* orthorhombic potassium niobate, initial space group Amm2: DFT (r2SCAN) (remark: doubtful: it includes the strain energy of another functional's geometry) energy relative to the R3m structure 0.45 meV/atom
* monoclinic ordered GeS0.4Se0.6 [No. 12], P = 1.5 GPa: DFT-PBE volume 21.0 Å³/atom
* orthorhombic ordered Na0.25Rb0.75H [No. 47], -1% uniaxial strain parallel to [010]: DFT-PBE volume 24.0 Å³/atom
* trigonal Ga6PAs5 [No. 156]: DFT-PBEsol density 5.130 g/cm³, mean distance to the nearest neighbour 2.424 Å, lattice constant a 3.978 Å, lattice constant c 19.46 Å, mean distance from the Ga site to its 4 nearest neighbours 2.435 Å
* orthorhombic Hf3CN2 [No. 71]: DFT-PBEsol density of states within about 0.2 eV of the Fermi level 0.263 states/eV per atom
* TaOS [Cmmm]: DFT-PBE longest distance from Ta to its first shell of neighbours 2.108 Å
* hexagonal NiCo4Ge [No. 187], P = 2.5 GPa: DFT (r2SCAN) magnetic moment 1.15 μB/atom
* monoclinic BaPTe3 [No. 14]: MACE-MPA-0 (machine-learned potential) bulk modulus 24 GPa
* hexagonal BiGaCu6 [No. 187]: PET-OMat-S (machine-learned potential) bulk modulus 99 GPa
* tetragonal AlScBi2O6 [No. 123], P = 2 GPa: PET-OMat-S (machine-learned potential) volume 12.1 Å³/atom
* rhombohedral Mo2Si5C7 [No. 160], biaxially strained by +1% in the (0001) plane: DFT-PBEsol volume 11.1 Å³/atom
* hexagonal nickel monoaluminide [No. 187]: PET-OMat-S (machine-learned potential) (remark: without LO-TO splitting) highest zone-center phonon 362 cm-1
* trigonal lithium thioindate [No. 156]: DFT-PBE formation energy -0.86 eV/atom
* cubic ordered Sc0.25Al0.75N [No. 221], P = 4 GPa: PW91 (remark: without LO-TO splitting) highest zone-center phonon 710 cm-1
* Al2Ga2P3As [Pm], -0.8% uniaxial strain along [100]: DFT-PBEsol lattice constant a 6.343 Å, lattice constant b 3.891 Å, lattice constant c 6.735 Å, density 3.609 g/cm³, mean distance to the nearest neighbour 2.368 Å, shortest distance from Ga to its first shell of neighbours 2.360 Å
* WOS [Cmmm], -1% uniaxial strain along [100]: LAK density of states within about 0.2 eV of the Fermi level 0.368 states/eV per atom
* monoclinic MgSnGe2N4 [No. 8]: DFT-PBEsol electron effective mass 0.58 m_e
* Cd2SSe [P3m1], -3% biaxial strain in the (0001) plane: DFT-PBE (remark: without LO-TO splitting) highest zone-center phonon 258 cm-1
* trigonal cadmium metaarsenate [No. 162], biaxially strained by -1.5% in the (0001) plane: DFT-PBEsol lattice constant a 4.807 Å, lattice constant c 4.957 Å, density 5.998 g/cm³, mean distance to the nearest neighbour 1.890 Å, shortest distance from O to its first shell of neighbours 1.838 Å, longest distance from O to its first shell of neighbours 1.838 Å [experimental value: unstrained CdAs2O6 (P-31m): a = 4.827, c = 4.866 Å (293 K, diffraction)]
* orthorhombic Al4WTi [No. 38], +2% uniaxial strain parallel to [001]: MACE-MPA-0 (machine-learned potential) energy relative to the unstrained cell 2.368 meV/atom, uniaxial stress, positive in tension 2.534 GPa
* Cs2ZnS2 [Ibam], +3% biaxial strain in the (001) plane: SevenNet-l3i5 (machine-learned potential) energy relative to the unstrained cell 5.233 meV/atom, mean in-plane stress, positive in tension 0.788 GPa
* rhombohedral Zn2KBO3Cl2 [No. 155], biaxially strained by -0.8% in the (0001) plane: DFT-PBEsol energy relative to the unstrained cell 1.033 meV/atom
* HgMnAl4Se8 [F-43m]: DFT-PBEsol (remark: not the ground state) hole mass (harmonic mean over directions) 0.461 m_e, largest spin moment on one atom 4.188 μB
* cubic TiCoLa2O6 [No. 225]: DFT-PBEsol magnetic moment 0.10 μB/atom
* orthorhombic NiCoMn2 [No. 47], biaxially strained by -1% in the (001) plane: MEAM (force field) energy relative to the unstrained cell 1.964 meV/atom, mean in-plane stress, positive in tension -2.731 GPa
* monoclinic GaInNAs [No. 8]: DFT-PBE (remark: doubtful) density of states within about 0.2 eV of the Fermi level 0.374 states/eV per atom
* orthorhombic ordered ScGe0.5Si0.5 [No. 38]: DFT (r2SCAN) density of states within about 0.2 eV of the Fermi level 0.454 states/eV per atom, mean Fermi velocity 4.846 10⁵ m/s
* YPtSb [F-43m]: DFT-PBEsol hole mass (harmonic mean over directions) 0.095 m_e
* orthorhombic ordered In0.25Ga0.75As [No. 38]: GFN1-xTB (tight binding) volume 24.3 Å³/atom
* trigonal ordered PtS0.75Se1.25 [No. 156], biaxially strained by -1.2% in the (0001) plane: rev-vdW-DF2 volume 19.7 Å³/atom
* TiSiC2 [P3m1]: SevenNet-l3i5 (machine-learned potential) shear modulus (Hill average) 53.54 GPa, Young's modulus (Hill average) 146.1 GPa, elastic constant C11 270.7 GPa, elastic constant C12 117.1 GPa, elastic constant C13 154.1 GPa, elastic constant C33 224.2 GPa
* Cu3Se2 [P-421m], -1% biaxial strain in the (001) plane: PET-MAD-S 1.6 (machine-learned potential) volume 17.2 Å³/atom [experimental value: unstrained Cu3Se2 (P-421m): volume 17.56 Å³/atom (diffraction)]